First-principles data

## LiSbTe₂ (P4mm)
DFT-HSE06 results
V/N: 29.0 Å^3/atom

## HfSnS₂Se₂ (P3m1)
revTPSS results
calculated Eg: 0.75 eV

## SrYAu2Ga2 (P-3m1)
v2-sregTM results
DOS within ~0.2 eV of EF: 0.496 states/eV per atom

## C54 TiGe2 (Fddd), -2% biaxial strain in the (100) plane
DFT-PBEsol results
DOS within ~0.2 eV of EF: 0.332 states/eV per atom
strain energy per atom: 12.61 meV per atom
direction-averaged in-plane stress σip (positive for tension): -6.898 GPa

## Zr3Pt4As4 (I-42m), on the lattice of Zr3Pt4Sb4
DFT-r2SCAN results
average nearest-neighbor distance ⟨dNN⟩: 2.685 Å
mean first-shell distance ⟨R⟩ for the As site: 2.889 Å

## Ni₂Mo (P6/mmm)
DFT-r2SCAN results
DOS within ~0.2 eV of EF: 0.829 states/eV per atom
mean Fermi velocity ⟨vF⟩: 4.203 10⁵ m/s
modulus of rigidity (Hill average): 98.94 GPa
Young's modulus E in the Hill approximation: 262.9 GPa
elastic constant C11: 422.6 GPa
elastic constant C12: 205.8 GPa

## Ta2In (I4/mmm)
DFT-r2SCAN results
ρ: 13.79 g cm⁻³
average nearest-neighbor distance ⟨dNN⟩: 2.864 Å
lattice parameter along the a axis: 3.491 Å
c-axis lattice parameter: 9.420 Å
avg. NN distance at the Ta site (4 neighbors): 2.798 Å

## WTiS₂Te₂ (P3m1)
rVV10 results
enthalpy of formation: -0.64 eV atom⁻¹

## WNbSe₄ (Cm)
r2SCAN+rVV10 results
min. optical phonon freq. at Γ (imag. as negative): 97.73 1/cm

## Ag₇Ir (Fm3̄m), +3% biaxial strain in the (001) plane
CHGNet 0.3.0 (machine-learned potential) results
V/N: 17.6 Å^3/atom

## Co₄Si (I4/m), -1.5% uniaxial strain along [001], other dimensions held
PBEsol+DMFT results
maximum long-time d-shell magnetic moment in the paramagnetic phase: 0.428 Bohr magnetons
maximum instantaneous local moment of a d shell: 1.491 Bohr magnetons
quasiparticle mass renormalization: 1.754

## Lu₄Ba₃O₉ (R3), +0.75% shear strain between [1-100] and [0001]
DFT-PBEsol results
min. optical phonon freq. at Γ (imag. as negative): 32.80 1/cm
mean electronic dielectric constant ε∞: 4.402
polarization-averaged long-wavelength refractive index: 2.098

## SrIrZnGa (R3m)
DFT-PBEsol results
electron-phonon resistivity at 300 K: 36.4 μΩ cm

## Zn2SnSeS3 (Cm)
DFT-PBEsol results
static k value: 10.1

## Ni₄TaHfSi₄ (Cmmm), at 20 GPa
r2SCAN+rVV10 results
V/N: 11.9 Å^3/atom

## Ba2Al3InSe4Te4 (Pm)
PET-MAD-S 1.6 (machine-learned potential) results
polycrystalline transverse sound velocity: 1.700 km s⁻¹
Debye characteristic temperature from elastic data: 174.6 K

## Hg₂Mg₃Se₃Te₂ (Cm)
DFT-r2SCAN results
polycrystalline transverse sound velocity: 1.679 km s⁻¹
Debye characteristic temperature from elastic data: 180.7 K

## BaIrSnO6 (P312)
DFT-r2SCAN results
remark: not the ground state
ρ: 6.354 g cm⁻³
average nearest-neighbor distance ⟨dNN⟩: 2.035 Å
lattice parameter along the a axis: 5.351 Å
c-axis lattice parameter: 5.736 Å
avg. NN distance at the Sn site (6 neighbors): 2.072 Å

## A15 V3Pt (Pm-3n), -0.75% uniaxial strain along [110]
CHGNet 0.3.0 (machine-learned potential) results
min. optical phonon freq. at Γ (imag. as negative): -41.01 1/cm

## BiCsSTe (R3m)
DFT-HSE06 results
enthalpy of formation: -0.72 eV atom⁻¹

## Ga2Al2N3Sb (Cmm2)
DFT-PBEsol results
enthalpy of formation: -0.28 eV atom⁻¹

## BiMg₂S (R3̄m)
r2SCAN+rVV10 results
V/N: 21.9 Å^3/atom

## InAsO₄ (I4₁/a)
DFT (LDA) results
modulus of rigidity (Hill average): 54.79 GPa
Young's modulus E in the Hill approximation: 148.6 GPa
elastic constant C11: 310.2 GPa
elastic constant C12: 150.6 GPa
elastic constant C13: 121.4 GPa

## ZrBi₂SrO₆ (R3), at 2 GPa
DFT-PBEsol results
min. optical phonon freq. at Γ (imag. as negative): 85.69 1/cm
mean electronic dielectric constant ε∞: 5.792
polarization-averaged long-wavelength refractive index: 2.407
birefringence (ne − no): -0.096

## W₂GaAlSc₂O₁₂ (P3̄)
DFT-PBEsol results
longitudinal wave velocity of the polycrystalline aggregate: 7.007 km s⁻¹
polycrystalline transverse sound velocity: 3.858 km s⁻¹
Debye characteristic temperature from elastic data: 583.5 K

## SnNi (P6₃/mmc), +1.5% uniaxial strain along [0001]
HSEsol results
calculated Eg: 0.00 eV

## AlCu₂Pt (I4̄m2)
DFT-PBEsol results
ρ: 11.27 g cm⁻³
average nearest-neighbor distance ⟨dNN⟩: 2.622 Å
lattice parameter along the a axis: 3.742 Å
c-axis lattice parameter: 7.345 Å
avg. NN distance at the Cu site (12 neighbors): 2.630 Å

## Co₂MnGe (Fm3̄m), at 2.5 GPa
DFT-HSE06 results
calculated Eg: 0.00 eV
expt.: Co2MnGe (L21 Heusler, Fm-3m) at ambient pressure: band gap 0 eV (metallic, no gap)

## BiLaNa₂S₄ (P2/m), +1.5% uniaxial strain along [100], other dimensions held
DD-r2SCANH results
calculated Eg: 3.04 eV

## Ti₂N₂O (I4/mmm)
PET-OMAD-S (machine-learned potential) results
elastic constant C44: 21.01 GPa
VRH Poisson's ratio: 0.389

## ZnTe (P6₄22), +0.75% uniaxial strain along [0001]
Stillinger-Weber (force field) results
remark: doubtful: it relaxed to a cell whose proportions differ from the given one's by over 8%; without LO-TO splitting
highest optical phonon frequency at Γ: 237 1/cm
expt.: unstrained ZnTe (F-43m): highest zone-centre phonon 176.8 cm⁻¹ (inelastic neutron scattering at room temperature)

## K2CaZrS4 (P2/m)
DFT-HSE06 results
remark: without LO-TO splitting
highest optical phonon frequency at Γ: 312 1/cm